HSE predicts that CsNaMgSe2 in I-4m2 has a cell length a of 4.558 Å, a lattice parameter c of 14.88 Å, a ρ_calc of 3.632 g/cm³ and an average nearest-neighbour interatomic distance of 2.954 Å.
HSE gives rhombohedral Mg4KSb3 in R-3m a cell length a of 4.728 Å, a lattice parameter c of 37.89 Å, a ρ_calc of 3.406 g/cm³ and an average nearest-neighbour interatomic distance of 2.900 Å.
r²SCAN predicts that tetragonal Na2GeMoN4 in I-4 (ε_[001] = +1.6%, uniaxial) has a cell length a of 5.204 Å, a lattice parameter c of 8.389 Å, a ρ_calc of 3.955 g/cm³, an average nearest-neighbour interatomic distance of 2.001 Å, a shortest Ge–neighbor distance in the first coordination shell of 1.845 Å and a distance from Ge to its farthest first-shell neighbor of 1.845 Å.
GGA-PBEsol gives monoclinic Sn2Au3AgPd6 in Cm a cell length a of 8.352 Å, a length of lattice vector b of 7.595 Å, a lattice parameter c of 6.456 Å, a ρ_calc of 13.49 g/cm³, an average nearest-neighbour interatomic distance of 2.767 Å and a β (conventional cell) of 108.8 deg.
GGA-PBEsol gives rhombohedral Al4In3P7 in R3m (ε_[1-100] = +2.4%, uniaxial) a cell length a of 4.053 Å, a lattice parameter c of 68.14 Å, a ρ_calc of 3.495 g/cm³, an average nearest-neighbour interatomic distance of 2.402 Å, a shortest In–neighbor distance in the first coordination shell of 2.500 Å and a distance from In to its farthest first-shell neighbor of 2.548 Å.
r²SCAN gives tetragonal TiSr2O3F2 in P4/nmm a cell length a of 3.778 Å, a lattice parameter c of 15.69 Å, a ρ_calc of 4.583 g/cm³ and an average nearest-neighbour interatomic distance of 2.154 Å. When it is measured, a = 3.805, c = 15.566 Å (295 K, powder XRD).
r²SCAN gives rhombohedral In7PAs6 in R3m (ε_[11-20] = -1%, uniaxial) a cell length a of 4.300 Å, a lattice parameter c of 73.84 Å, a ρ_calc of 5.447 g/cm³, an average nearest-neighbour interatomic distance of 2.619 Å, a shortest In–neighbor distance in the first coordination shell of 2.563 Å and a distance from In to its farthest first-shell neighbor of 2.645 Å.
r²SCAN gives infinite-layer CuCaO2 (ε_[110] = -1.5%, uniaxial) a cell length a of 3.814 Å, a lattice parameter c of 3.170 Å, a ρ_calc of 4.885 g/cm³, an average nearest-neighbour interatomic distance of 2.050 Å, a shortest O–neighbor distance in the first coordination shell of 1.907 Å and a distance from O to its farthest first-shell neighbor of 1.907 Å. Experiment gives unstrained CuCaO2 (tetragonal, P4/mmm) a = 3.85, c = 3.16 Å.
HSE gives monoclinic FeAsTe in P21/c (ε_[010] = -1%, uniaxial) a cell length a of 6.161 Å, a length of lattice vector b of 6.048 Å, a lattice parameter c of 6.189 Å, a ρ_calc of 8.180 g/cm³, an average nearest-neighbour interatomic distance of 2.386 Å and a shortest Te–neighbor distance in the first coordination shell of 2.547 Å. In experiments on unstrained FeAsTe (arsenopyrite type, P21/c), the density is 7.98 g/cm³ (298 K, X-ray density).
HSE gives Ba3PtO4 in I4/mmm a cell length a of 6.375 Å, a lattice parameter c of 7.132 Å, a ρ_calc of 7.688 g/cm³ and an average nearest-neighbour interatomic distance of 2.301 Å.
HSE predicts that rhombohedral Zn3Mg2S4Te in R3m (under biaxial strain of +0.75% in the (0001) plane) has a cell length a of 4.020 Å, a lattice parameter c of 49.47 Å, a ρ_calc of 3.602 g/cm³, an average nearest-neighbour interatomic distance of 2.409 Å, a shortest Te–neighbor distance in the first coordination shell of 2.668 Å and a distance from Te to its farthest first-shell neighbor of 2.773 Å.
r²SCAN gives hexagonal Ga3NiRu2Zr3 in P-62m a cell length a of 7.124 Å, a lattice parameter c of 3.363 Å, a ρ_calc of 8.355 g/cm³ and an average nearest-neighbour interatomic distance of 2.616 Å.
r²SCAN gives orthorhombic InP in Cmc21 a cell length a of 4.170 Å, a length of lattice vector b of 7.216 Å, a lattice parameter c of 6.843 Å, a ρ_calc of 4.703 g/cm³, an average nearest-neighbour interatomic distance of 2.555 Å and a mean In–neighbor distance (4 nearest neighbors) of 2.557 Å. Experiment gives InP (F-43m) a density of 4.79 g/cm³ (300 K).
GGA-PBEsol predicts that ZnIn2 in I4/mcm has a cell length a of 6.889 Å, a lattice parameter c of 5.464 Å, a ρ_calc of 7.558 g/cm³ and an average nearest-neighbour interatomic distance of 2.869 Å.
HSE predicts that BiSeO in I4/mmm (at 6 GPa) has a cell length a of 3.909 Å, a lattice parameter c of 15.05 Å, a ρ_calc of 8.781 g/cm³, an average nearest-neighbour interatomic distance of 2.315 Å, a shortest Se–neighbor distance in the first coordination shell of 2.302 Å and a distance from Se to its farthest first-shell neighbor of 2.302 Å.
r²SCAN gives monoclinic Zn2CdSSe2 in Cm a cell length a of 13.44 Å, a length of lattice vector b of 4.021 Å, a lattice parameter c of 5.743 Å, a ρ_calc of 5.115 g/cm³, an average nearest-neighbour interatomic distance of 2.416 Å and a β (conventional cell) of 115.0 deg.
r²SCAN gives tetragonal CoLuC in P42/mmc a cell length a of 3.594 Å, a lattice parameter c of 6.584 Å, a ρ_calc of 9.602 g/cm³, an average nearest-neighbour interatomic distance of 2.010 Å and a mean Lu–neighbor distance (4 nearest neighbors) of 2.437 Å.
HSE predicts that trigonal RuSrTeO6 in P312 (ε_[0001] = -2.4%, uniaxial) has a cell length a of 5.238 Å, a lattice parameter c of 5.252 Å, a ρ_calc of 5.486 g/cm³, an average nearest-neighbour interatomic distance of 2.001 Å, a shortest Ru–neighbor distance in the first coordination shell of 1.986 Å and a distance from Ru to its farthest first-shell neighbor of 1.986 Å.
r²SCAN predicts that rhombohedral Mo2VTi2 in R-3m has a cell length a of 4.425 Å, a lattice parameter c of 13.62 Å, a ρ_calc of 7.306 g/cm³ and an average nearest-neighbour interatomic distance of 2.649 Å.
r²SCAN gives GaAl2P2As in I-4m2 (+3% biaxial strain in the (001) plane) a cell length a of 4.029 Å, a lattice parameter c of 16.13 Å, a ρ_calc of 3.304 g/cm³, an average nearest-neighbour interatomic distance of 2.411 Å, a shortest P–neighbor distance in the first coordination shell of 2.400 Å and a distance from P to its farthest first-shell neighbor of 2.409 Å.
HSE predicts that KRb3Sr4Bi4 in I4mm has a cell length a of 8.104 Å, a lattice parameter c of 17.46 Å, a ρ_calc of 4.292 g/cm³, an average nearest-neighbour interatomic distance of 3.480 Å and a mean Bi–neighbor distance (5 nearest neighbors) of 3.443 Å.
r²SCAN predicts that Mg3ZnO4 in Pmm2 has a cell length a of 3.479 Å, a length of lattice vector b of 4.220 Å, a lattice parameter c of 6.019 Å, a ρ_calc of 3.801 g/cm³, an average nearest-neighbour interatomic distance of 2.002 Å and a shortest Mg–neighbor distance in the first coordination shell of 1.993 Å.
r²SCAN gives BaSnZnSb2 in Cmc21 a cell length a of 4.757 Å, a length of lattice vector b of 17.85 Å, a lattice parameter c of 7.491 Å, a ρ_calc of 5.901 g/cm³, an average nearest-neighbour interatomic distance of 2.961 Å and a shortest Sn–neighbor distance in the first coordination shell of 2.977 Å.
r²SCAN gives β-BeO a cell length a of 4.612 Å, a lattice parameter c of 2.686 Å, a ρ_calc of 2.908 g/cm³, an average nearest-neighbour interatomic distance of 1.614 Å and a minimum distance from Be to any other atom of 1.614 Å. Measurements on BeO (P42/mnm) find a = 4.75, c = 2.74 Å (β) and a density of 2.69 g/cm³ (β, tetragonal, theoretical density, high-temperature phase).